Simulation summary

With revTPSS, we obtain for Ag5Pb2O6 (space group P-31m) a density of states within about 0.4 eV of the Fermi energy of 0.109 states/eV per atom. With rVV10, we obtain for Sc2O2ClBr (space group Pmm2) a bulk modulus K of 40 GPa. Calculations on As2Sr3(100) (space group Immm) (13.7 Å thick layer) with HISS (remark: doubtful: it includes the strain energy of another functional's geometry) yield a specific surface energy of 0.79 J m⁻². With r2SCAN, we obtain for O5RbSr2Ta (space group Immm) a volume per atom of 16.1 Å3/atom. With PBEsol, we obtain for AsGeNSr2(010) (space group P21/m) (7.9 Å thick layer) a specific surface energy of 0.55 J m⁻². With LDA, we obtain for GaNi2P(010) (space group P21/c) (8.4 Å thick layer) an E_vac − EF of 4.89 eV. Calculations on MnPd3Pt2 (space group C2) with r2SCAN+rVV10 (remark: not the ground state) yield a density of states within about 0.4 eV of the Fermi energy of 0.939 states/eV per atom, a degree of spin polarisation around EF of 7.12 %, a highest spin magnetic moment among all atomic sites of 4.271 μ_B and an enthalpy of mixing ΔH_mix from the C2/m end members MnPt5 and MnPd5 of -30.93 meV/atom. With HISS, we obtain for H2InO5P(001) (space group P-1) (13.0 Å thick layer) a calculated band gap of 6.24 eV. With PBEsol, we obtain for Al2Au2LaZn(11-20) (space group P-3m1) (6.6 Å thick layer) an E_vac − EF of 4.08 eV. Calculations on Au substituting for Sn in alpha-PbO2-type SnO2 (space group Pbcn) (1 in 8) with HSE06 yield a calculated widest gap in the density of states around EF of 1.545 eV, a calculated energy gap between occupied and unoccupied states of 1.545 eV, a total magnetization of the cell of 1 μ_B and a highest spin magnetic moment among all atomic sites of 0.414 μ_B. Experimentally, SnO2 (Pbcn) has a band gap of 3.74 eV (film, optical transmission). With r2SCAN, we obtain for AlO3Si(10-10) (space group P-31m) (8.2 Å thick layer) a calculated band gap of 4.37 eV. With PBEsol, we obtain for Pb4Se2SnTe3 (space group C2/m) (remark: doubtful: it relaxed to a cell whose proportions differ from the given one's by over 8%) a calculated minimum direct energy gap of 0.259 eV. With HSE06, we obtain for a neutral silicon vacancy (site 6 of 11) in CGe4Si11 (space group Pm) (32-atom simulation cell, with respect to the elemental phases) (remark: doubtful: it includes the strain energy of another functional's geometry) a defect formation enthalpy ΔHf of 1.86 eV. Calculations on a sheet of Zr3VTe8 (space group R-3m) (2 layers) with rVV10 yield an E_vac − EF of 5.11 eV. Calculations on a neutral Al-on-Cu antisite (next to 3 Al, 6 Cu and 3 Ni) in NiCu2Al2 (space group R3m) (35-atom cell, from the pure elements) with HSE06 (remark: doubtful: it includes the strain energy of another functional's geometry) yield a defect formation enthalpy ΔHf of -0.89 eV. Calculations on O4TiV(001) (space group C2/m) (6.2 Å thick layer) with r2SCAN yield an E_vac − E_VBM of 6.20 eV. With PBEsol+DMFT, we obtain for GaMoO4 (space group I41md) a largest paramagnetic-state d-shell local moment at long times of 0.869 μ_B and a largest equal-time local magnetic moment of any d shell of 1.654 μ_B. Calculations on arsenic substituting for germanium (next to 2 Ir and 2 Ni) in Ge4IrLa2Ni3 (space group Cmm2) (substituted fraction x = 1/12) with HSE06 yield a substitution energy E_sub of -0.35 eV. Calculations on neutral magnesium on the silver site in Ag2BaMg6 (space group P4/mmm) (36-atom simulation cell, with respect to the elemental phases) with mBEEF (remark: doubtful: it includes the strain energy of another functional's geometry) yield a defect formation enthalpy ΔHf of 0.76 eV. With SevenNet-0 (machine-learned potential), we obtain for ScNbRuRh (space group F-43m) (remark: without LO-TO splitting) a highest Γ-point phonon frequency of 155 cm⁻¹. Calculations on tantalum substituting for silver in chalcopyrite AgInS2 (space group I-42d) (substituted fraction x = 1/10) with LDA yield a calculated widest gap in the density of states around EF of 0.368 eV and a calculated energy gap between occupied and unoccupied states of 0.000 eV. Measurements on undoped AgInS2 (chalcopyrite, I-42d) find a band gap of 1.91 eV (300 K, direct, unpolarised light, photoconductivity). With PBEsol, we obtain for a slab cut parallel to the (100) plane of Al3Ge2Sc2 (~10 Å thick, indexed on the ordered crystal's axes, outermost Al replaced by Mg) a density of states within about 0.2 eV of the Fermi energy of 0.406 states/eV per atom. With HSE06, we obtain for HfRuSZr5 (space group P1) a calculated band gap of 0.00 eV. Calculations on a neutral carbon interstitial in Ga3La2Pt4Sc (space group P-4m2) (30-atom simulation cell, with respect to the elemental phases) with r2SCAN yield a defect formation enthalpy ΔHf of 1.13 eV.